1. Ga₃Ge (space group Pm3̄m, cubic): r2SCAN (remark: doubtful) electronic DOS in a window of about ±0.2 eV centered on the Fermi energy 0.337 states/eV per atom, Fermi velocity averaged over the Fermi surface 12.14 10⁵ m/s
2. galena (PbS) (space group Fm-3m): LDA longitudinal acoustic velocity (polycrystalline average) 3.806 km s⁻¹, vt (polycrystal) 2.119 km s⁻¹, Debye characteristic temperature from elastic data 240.0 K; vs observed: longitudinal speed of sound = 3450 m/s (300 K, ultrasonic pulse-echo), transverse speed of sound = 1900 m/s (300 K, ultrasonic pulse-echo), Debye temperature = 229 K (rock salt, 300 K)
3. bcc Fe (space group Im-3m): r2SCAN mean atomic volume 11.7 Å³ per atom; vs observed: volume = 11.77 Å³/atom (300 K, diffraction)
4. W₂Mo (space group P3̄m1, trigonal): EAM (force field) mean atomic volume 15.9 Å³ per atom
5. vacancy-ordered double perovskite rubidium hexachloroplatinate: PET-MAD-S 1.6 (machine-learned potential) mean atomic volume 27.8 Å³ per atom; vs observed: volume = 26.81 Å³/atom (diffraction)
6. ordered Ta₀.₅Nb₀.₅N (space group P6̄, hexagonal): PBE+rVV10L (remark: doubtful: it includes the strain energy of another functional's geometry) E_f -1.21 eV per atom
7. RuNiSi₂ (space group P2₁, monoclinic), +1.6% [001] uniaxial strain, lateral dimensions fixed: MACE-MPA-0+D3(BJ) (machine-learned potential) ΔE vs. the undeformed cell 3.088 meV per atom, uniaxial stress (tension positive) 5.088 GPa
8. TaW₅N₆ (space group Pm, monoclinic): r2SCAN electronic DOS in a window of about ±0.4 eV centered on the Fermi energy 0.437 states/eV per atom
9. Ga₂Al₅As₇ (space group C2, monoclinic), C2 site ordering, fraction of unlike pairs = 52%: HSE06@PBE calculated band gap Eg 2.09 eV
10. Fe₂Au₃Ni₃ (space group P4̄m2, tetragonal): PBE net spin moment 1.03 μ_B/atom
11. ordered WS₁.₅Te₀.₅ (space group Pmc2₁, orthorhombic): HSE06@PBE calculated min. direct gap 1.714 eV
12. MoTe₂ (molybdenum ditelluride), two-dimensional (2D) nanosheet, in-plane εxx = εyy = +1.5%: PBE ΔE vs. the undeformed cell 5.045 meV per atom, mean normal membrane stress (tension positive) 1.438 N/m
13. CdCl2-type nickel chloride (space group R3̄m, rhombohedral), at a pressure of 3 GPa: SCAN net spin moment 0.67 μ_B/atom
14. CrSBr (chromium sulfide bromide), two-dimensional (2D) nanosheet: WC calculated band gap Eg 0.50 eV
15. 21R-silicon carbide, ε_[0001] = +1.5%, uniaxial: PBE hole effective mass mh* harmonically averaged over directions 0.687 m₀, ΔE vs. the undeformed cell 3.742 meV per atom, uniaxial stress (tension positive) 7.634 GPa; vs observed: unstrained SiC (phase not stated): hole mass = 1 m_e (mean value)
16. Be₂YN₂Cl (space group P6̄m2, hexagonal), +0.8% (0001) biaxial strain: HSE06@PBE calculated band gap Eg 2.50 eV